Simulation summary

At the B3PW91 level, scheelite-type barium molybdate(VI) (I41/a) shows a calculated Eg^dir of 6.009 eV. Experiment gives BaMoO4 (I41/a) an optical gap of 4.5 eV (scheelite, powder, ball-milled 5 h at 500 rpm, crystallite size 24 nm, UV-Vis absorption). At the PET-MAD-S 1.6 (machine-learned potential) level, SiSb3 (R-3m) (remark: without LO-TO splitting) shows a highest Γ-point phonon frequency of 247 cm⁻¹. At the rev-vdW-DF2 level, Sc2Si3Ge (Pm) (remark: doubtful: it includes the strain energy of another functional's geometry) shows a formation energy per atom of -0.56 eV atom⁻¹. According to r²SCAN, CdCo3Ca2 (R-3m) (120° magnetic order) has a near-Fermi-level density of states (DOS, window half-width ≈ 0.2 eV) of 0.773 states/eV per atom and a highest spin magnetic moment among all atomic sites of 1.590 μB. According to M06-SX, InCrTe4 (P2/m) (-1.5% [010] uniaxial strain) has a calculated energy gap of 0.00 eV. At the r²SCAN+D3(BJ) level, WMoNb2S6Se2 (P1) ((001) biaxial strain, ε = -1%) shows a first-shell Nb bond distance (max.) of 2.600 Å and an ε⊥ (normal to the (001) plane) of 0.308 %. According to HSE06, AuIrS4 (P2/m) ((001)-plane biaxial strain: +2.25%, cell clamped out of plane) has a calculated energy gap of 1.24 eV. According to rVV10, C18H4Cl4N4S4 (P-1) (remark: doubtful: the cell isn't fully relaxed) has an average volume per atom of 13.4 Å^3/atom. As measured, C18H4Cl4N4S4 (P-1) has a volume of 13.47 Å³/atom (93 K, diffraction).